- Lu2(BO3)F3 (space group R32, #155): HSE06 calculated electronic band gap 7.41 eV
- CuMgAsSe4 (space group I-4): r2SCAN+rVV10 calculated electronic band gap 0.77 eV
- K5AuAs2 (space group P63/mmc, #194): HSE06 calculated electronic band gap 1.06 eV
- Ag2CO3 (space group P21/m): HSE06 calculated electronic band gap 2.06 eV [expt.: band gap = 2.5 eV (monoclinic)]
- Ca3TeBr4 (space group P-3m1): HSE06 calculated electronic band gap 3.41 eV
- Rb3TaSe4 (space group Pnma, #62): DD-r2SCANH with spin-orbit coupling calculated electronic band gap 4.12 eV
- Cs2MnAuAs (space group P4/nmm, #129): HSE06 calculated electronic band gap 0.00 eV
- WIrGa (space group F-43m, #216): HSE06 calculated electronic band gap 0.15 eV
- Zr2HS3Br3 (space group Cm, #8): GW (G0W0 from r2SCAN) calculated electronic band gap 3.13 eV
- YCuOSe (space group P4/nmm, #129): r2SCAN+rVV10 calculated electronic band gap 1.80 eV [expt.: optical gap = 2.58 eV (polycrystal, bulk)]
- Ge2SeS (space group R3m, #160): HSE06 calculated electronic band gap 0.64 eV [expt.: Ge2SeS (alloy, Pnma): band gap = 1.38 eV (polarised absorption and photoreflectance)]
- TlF (space group Imm2): r2SCAN+rVV10 calculated electronic band gap 2.88 eV
- NaHoIn6 (space group P4/mmm): r²SCAN (remark: 4f levels left out) calculated electronic band gap 0.00 eV
- La3O4Cl (space group P4/mmm, #123): r²SCAN calculated electronic band gap 3.27 eV
- Sm4O4Se3 (space group Amm2, #38): HSE06 (remark: 4f levels left out) calculated electronic band gap 2.15 eV [expt.: optical gap = 1.9 eV (roughly, at an unstated temperature, by diffuse reflectance)]
- BNH (space group P3m1, #156): HSE06 calculated electronic band gap 6.78 eV
- LiBeP (space group F-43m, #216): GW (G0W0 from r2SCAN) calculated electronic band gap 2.16 eV
- In2W2O7 (space group P-1, #2): HSE06 calculated electronic band gap 1.68 eV
- TlAlO2 (space group R32, #155): DD-r2SCANH with spin-orbit coupling calculated electronic band gap 3.86 eV
- Ruddlesden-Popper Sr2TiO4: DD-r2SCANH with spin-orbit coupling calculated electronic band gap 4.32 eV [expt.: band gap = 3.25 eV (powder, photoelectrochemical photocurrent spectrum)]
- NaLiGa2Te4 (space group C2, #5): DD-r2SCANH with spin-orbit coupling calculated electronic band gap 2.72 eV
- VRe (space group Pm-3m, #221): r²SCAN calculated electronic band gap 0.00 eV
- LuGaF6 (space group Fm-3m, #225): r²SCAN calculated electronic band gap 6.71 eV
- Sr2AgPI2 (space group P63/mmc): HSE06 calculated electronic band gap 1.70 eV
- YSiB (space group P63/mmc): r²SCAN calculated electronic band gap 0.00 eV
- delafossite CuCoO2 (space group R-3m): HSE06 calculated electronic band gap 2.45 eV
- Li2SiS3 (space group Cmc21): DD-r2SCANH calculated electronic band gap 5.07 eV
- BaCl3 (space group P21/m, #11): r²SCAN calculated electronic band gap 0.00 eV
- CsC2O2 (space group C2/m, #12): DD-r2SCANH with spin-orbit coupling calculated electronic band gap 6.16 eV
- TeO2 (space group Pbcn, #60): r2SCAN+rVV10 calculated electronic band gap 3.31 eV [expt.: TeO2 (amorphous): optical gap = 3.79 eV (bulk glass)]
- Ba2BiTaO6 (space group R-3): DD-r2SCANH with spin-orbit coupling calculated electronic band gap 3.55 eV [expt.: Ba2BiTaO6 (R-3): band gap = 3.2 eV (film, 40 nm, optical absorption)]
- BaHgTiSe4 (space group I-4): HSE06 calculated electronic band gap 1.13 eV